* Hf2VS3Se3 (R3): rVV10 lowest optical phonon frequency at Γ (imaginary shown as negative) 57.76 1/cm
* Al3P2As (P63mc): DFT-HSE06 calculated band gap 2.39 eV
* PtPbF6 (R-3), keeping the PdPbF6 lattice: DFT-r2SCAN mean nearest-neighbour distance 2.009 Å, ⟨d_NN⟩ (Pt site, 6-fold coordination) 1.942 Å
* MgHg3STe3 (Amm2): DFT-PBEsol G_VRH 12.80 GPa, isotropic Young's modulus in the Voigt–Reuss–Hill (VRH) scheme 34.92 GPa, ν_H 0.364, speed of sound (longitudinal, polycrystalline) 2.968 km s⁻¹, transverse sound velocity v_t of the polycrystalline aggregate 1.371 km s⁻¹, Debye temperature from elastic constants 145.2 K
* Sc6SiGeC2 (Fm-3m), +1.6% biaxial strain in the (001) plane: DFT (LDA) atomic volume 16.9 Å³ per atom
* ordered Sc0.5Al0.5N (I41/amd), -1.5% isotropic strain within the (110) plane: DFT-PBEsol strain energy per atom 8.042 meV per atom, average in-plane stress (tensile positive) -8.651 GPa
* Na2LaO6I (R-3), +1% isotropic strain within the (11-20) plane: DFT-PBEsol strain energy per atom 1.429 meV per atom, average in-plane stress (tensile positive) 1.625 GPa
* Ba3Lu2O7 (I4/mmm), -1% isotropic strain within the (110) plane: DFT-r2SCAN atomic volume 16.5 Å³ per atom
* MgLaNi2Zn2 (P-3m1): DFT-HSE06 formation energy -0.29 eV atom⁻¹
* RbCl2 (I4/mmm), on the lattice of CsCl2: DFT-HSE06 calculated band gap 3.81 eV
* Cs2PoI6 (I4/m), +1.5% biaxial strain in the (001) plane: DFT-r2SCAN (remark: without LO-TO splitting) highest phonon wavenumber at q = 0 (without LO–TO splitting) 137 1/cm
* TiNi2 (Fd-3m), ε_[001] = +0.8%, uniaxial: PET-OMAD-S (machine-learned potential) strain energy per atom 0.402 meV per atom, uniaxial stress (tension positive) 1.373 GPa
* ZnO (P63mc): DFT-r2SCAN atomic volume 11.8 Å³ per atom
* TiSnPtSe6 (P312), under an applied pressure of 6 GPa: r2SCAN+rVV10 unit-cell parameter a 6.289 Å, lattice constant c 5.566 Å, calculated density 7.278 g/cm^3, mean nearest-neighbour distance 2.531 Å, shortest Sn nearest-neighbour distance 2.648 Å, longest Sn–X distance (X = first-shell neighbor) 2.648 Å
* Cd2GeSiSb4 (I-4): DFT-HSE06 formation energy -0.02 eV atom⁻¹
* In2O3 (P63/mmc): DFT-PBEsol (remark: without LO-TO splitting) highest phonon wavenumber at q = 0 (without LO–TO splitting) 600 1/cm [expt.: In2O3 (Ia-3): highest zone-centre phonon = 636 cm⁻¹ (at 10 K, by Raman spectroscopy, on a single crystal)]
* AgTlSnCl5F (P1): optB88-vdW enthalpy of mixing ΔH_mix from the P312 end members AgTlSnF6 and AgTlSnCl6 -18.87 meV per atom
* ZrTaSi2Te2 (Imma): SevenNet-l3i5 (machine-learned potential) (remark: doubtful: it includes the strain energy of another functional's geometry) enthalpy of mixing ΔH_mix from the P4/nmm end members TaSiTe and ZrSiTe 17.38 meV per atom
* Zn3HgS2Se2 (C2): DFT-HSE06 effective mass of electrons 0.14 m_0
* Li2BiIO6 (Fm-3m): DFT-HSE06 (remark: doubtful: two programs disagree under PBEsol) calculated band gap 2.32 eV
* LaBiO2I2 (P4mm): DFT-PBEsol formation energy -2.03 eV atom⁻¹
* Ti2Te (P63/mmc): DFT-r2SCAN atomic volume 20.2 Å³ per atom
* NaScBi2O6 (R3): N12 calculated E_g^dir 0.906 eV
* ordered Mo0.5W0.5N (P-6m2): r2SCAN+SOC formation energy 0.02 eV atom⁻¹
* In2Ga2P3As (P-4m2): DFT-PBEsol lowest optical phonon frequency at Γ (imaginary shown as negative) 47.58 1/cm
* LuCaPO (R-3m): DFT-PBEsol Debye temperature from elastic constants 263.3 K
* TiAs2O6F2 (P-3m1): SevenNet-0+D3(BJ) (machine-learned potential) formation energy -1.86 eV atom⁻¹
* YIrH6 (R-3m): DFT (LDA) lowest optical phonon frequency at Γ (imaginary shown as negative) 71.61 1/cm
* NiZrF6 (Fm-3m), +1.5% isotropic strain within the (001) plane: DFT-PBEsol lowest optical phonon frequency at Γ (imaginary shown as negative) 43.32 1/cm
* SnPt2S4Se2 (P3m1): HSE06+D3(BJ) (remark: without LO-TO splitting) highest phonon wavenumber at q = 0 (without LO–TO splitting) 357 1/cm
* Cu2AuBiSe4 (I-42m): DFT-PBEsol electronic density of states near the Fermi level (within about 0.4 eV) 0.586 states/eV per atom, G_VRH 11.88 GPa, isotropic Young's modulus in the Voigt–Reuss–Hill (VRH) scheme 33.65 GPa, stiffness matrix element C11 73.24 GPa, stiffness matrix element C12 63.62 GPa, stiffness matrix element C13 61.47 GPa
* CaAl2Se3S (Ccc2): TPSS (remark: doubtful: it includes the strain energy of another functional's geometry) formation energy -1.33 eV atom⁻¹